First-principles data

lithium barium bismuth antimonide Li2Ba2BiSb in Imma, -1% biaxial strain parallel to (001) by PBEsol -> volume 30.3 Å³ per atom
MnFe2Ga intermetallic in P4/mmm by PBEsol -> lattice constant a 3.545 Å, lattice constant c 3.677 Å, density 8.493 g/cm³, mean distance to the nearest neighbour 2.507 Å
C5H4N2O2 in P2_1/m by rVV10 -> volume 9.6 Å³ per atom; vs experimental value: volume = 10.17 Å³/atom (293 K, diffraction)
potassium copper arsenide K5CuAs2 in R-3m by MACE-MPA-0 (machine-learned potential) (remark: without LO-TO splitting) -> highest zone-center phonon 251 cm⁻¹
Ba2CdSe2F2 in P-4m2, under +3.6% shear between [100] and [001] by r²SCAN -> onset of strong absorption (10 per μm) 3.486 eV, reflectance at 589 nm 16.25 %, refractive index at 589 nm 2.350, extinction coefficient at 589 nm 0.000, refractive index at 193 nm 1.706, extinction coefficient at 193 nm 1.282
Ir5Ni3 in I-4m2 by r²SCAN -> density of states within about 0.2 eV of the Fermi level 1.568 states/eV per atom
LaY2RhPd2Ge3 in Amm2 by LDA -> formation energy -0.96 eV per atom
Mn23C6 in Fm-3m, at 4.5 GPa by PBEsol (remark: doubtful) -> volume 9.1 Å³ per atom; vs experimental value: Mn23C6 (Fm-3m) at ambient pressure: volume = 10.25 Å³/atom (298 K, diffraction)